Calculated properties

W2Fe3Sb (P63/mmc)
functional: r2SCAN
remark: doubtful
atomic volume: 14 Å³ per atom

Ti3WAl2 (P4/mmm)
functional: r2SCAN-L
atomic volume: 16 Å³ per atom

S (P3221), uniaxial strain ∥ [0001]: +1.5%
functional: PET-OMat-S+D3(BJ) (machine-learned potential)
atomic volume: 24 Å³ per atom
observed: unstrained S (Fddd): volume 25.76 Å³/atom (298 K, diffraction)

Sc3YGaN5 (Imm2)
functional: rMS-RPBEl
remark: doubtful: the cell isn't fully relaxed
atomic volume: 12 Å³ per atom

RbLiCrO4 (P31c)
functional: vdW-DF-cx
atomic volume: 17 Å³ per atom
observed: RbLiCrO4 (P63): volume 16.92 Å³/atom (diffraction)

Mn2Cu2N (P4/mmm)
functional: MACE-MPA-0 (machine-learned potential)
atomic volume: 12 Å³ per atom

CsNaOsO4 (I-4), uniaxial strain ∥ [001]: +1%
functional: HSE06
atomic volume: 24 Å³ per atom

Fe2NiPdTe8 (C2/m)
functional: PBEsol
atomic volume: 22 Å³ per atom

NaAgSe (Cmme)
functional: MACE-MPA-0 (machine-learned potential)
remark: doubtful: it relaxed to a cell whose proportions differ from the given one's by over 8%
atomic volume: 28 Å³ per atom

LaLiF4 (P4/mmm)
functional: r2SCAN
atomic volume: 14 Å³ per atom

Cs2SnCl3Br (I4mm)
functional: PBEsol
atomic volume: 38 Å³ per atom

WP (P63/mmc)
functional: AM05
atomic volume: 14 Å³ per atom
observed: WP (Pnma): volume 14.39 Å³/atom (diffraction)